Simulation summary

hcp Ag (P63/mmc), -1.5% biaxial strain in the (11-20) plane by LDA => average DOS within approximately ±0.2 eV of the Fermi level 0.289 states/eV per atom, Fermi velocity averaged over the Fermi surface 12.93 10⁵ m/s
monoclinic OsSbS (No. 14) by LDA => hole eff. mass (directional harmonic avg.) 0.542 m0
orthorhombic ZrTaC2 (No. 25), +1% biaxial strain in the (010) plane, other dimensions held by PBE => average DOS within approximately ±0.2 eV of the Fermi level 0.686 states/eV per atom, Fermi velocity averaged over the Fermi surface 3.095 10⁵ m/s, strain-induced change in total energy 4.576 meV atom⁻¹, mean biaxial stress (tension positive) 5.800 GPa
hexagonal YCo6Ge6 (No. 191) by PET-OMat-S (machine-learned potential) => min. optical phonon freq. at Γ (imag. as negative) -82.69 cm^-1
tetragonal RuCo2NiSi8 (No. 123) by RPBE => average DOS within approximately ±0.4 eV of the Fermi level 0.358 states/eV per atom
monoclinic Ba4VTaO8 (No. 12) by r2SCAN => net magnetization 0.12 Bohr magnetons per atom
Te2MoO9 (P-3m1), at 9 GPa by PBEsol (remark: doubtful) => hole eff. mass (directional harmonic avg.) 1.246 m0
monoclinic TaSnTe4 (No. 10) by rev-vdW-DF2 (remark: without LO-TO splitting) => maximum zone-center phonon frequency (no LO-TO splitting) 166 cm^-1
CoIrCl6, freestanding sheet by TPSS => ionisation energy 6.45 eV
33R-SiC (No. 160), -1.5% uniaxial strain along [11-20] by r2SCAN => computed direct gap E_g,dir 3.489 eV; vs lab value: unstrained SiC (cubic, F-43m): smallest direct gap 6.0 eV (300 K)
tetragonal SrTiO3 (No. 140) by MACE-MPA-0+D3(BJ) (machine-learned potential) => volume per atom 12.0 Å^3/atom; vs lab value: volume 11.84 Å³/atom (diffraction)
orthorhombic ordered Mg0.75Zn0.25O (No. 65) by PBEsol => B_0 167 GPa
orthorhombic YZnIn (No. 74) by PET-OMat-S (machine-learned potential) => Hill shear modulus 31.64 GPa, polycrystalline Young's modulus (Hill) 80.79 GPa
monoclinic ordered SnSe1.25S0.75 (No. 8), Cm order with 58% unlike pairs by PET-MAD-S 1.6+D3(BJ) (machine-learned potential) => formation energy per atom -0.49 eV per atom
tetragonal TaIrCo2 (No. 123), +2.25% shear strain between [110] and [001] by PBEsol => average DOS within approximately ±0.2 eV of the Fermi level 0.826 states/eV per atom, Fermi velocity averaged over the Fermi surface 3.048 10⁵ m/s, strain-induced change in total energy 4.150 meV atom⁻¹, σ_shear 4.656 GPa
tetragonal PbHgSeTe (No. 123), at 4 GPa by PBEsol => volume change -6.482 %
hexagonal WS2 (No. 194), -1% biaxial strain in the (0001) plane by PBE0 => computed direct gap E_g,dir 3.187 eV; vs lab value: unstrained WS2 (P63/mmc): smallest direct gap 2.0 eV (300 K, A exciton transition energy, exciton binding not added)
monoclinic ordered ZrGe0.5Si0.5O4 (No. 12) by vdW-DF-C09 => hole eff. mass (directional harmonic avg.) 1.737 m0
cubic ZrN (No. 225), at 9 GPa by PBEsol => DOS at E_F 0.322 states/eV per atom, Fermi velocity averaged over the Fermi surface 10.50 10⁵ m/s
trigonal Al3PAs2 (No. 156) by LDA => formation energy per atom -0.54 eV per atom
trigonal GaAlNP (No. 156), +2% biaxial strain in the (0001) plane by PBEsol => min. optical phonon freq. at Γ (imag. as negative) 114.2 cm^-1
4H-ZnS (P63mc), started as P63mc (form 2) by PBEsol => formation energy per atom -0.83 eV per atom; vs lab value: ZnS (phase not stated): formation enthalpy -206 kJ/mol (298 K)
orthorhombic ordered Zr0.5Ti0.5Pb (No. 51), +1% uniaxial strain along [100] by PBE (remark: doubtful) => volume per atom 23.3 Å^3/atom
rhombohedral Ti3NbCo8 (No. 160) by MACE-MPA-0 (machine-learned potential) (remark: without LO-TO splitting) => maximum zone-center phonon frequency (no LO-TO splitting) 363 cm^-1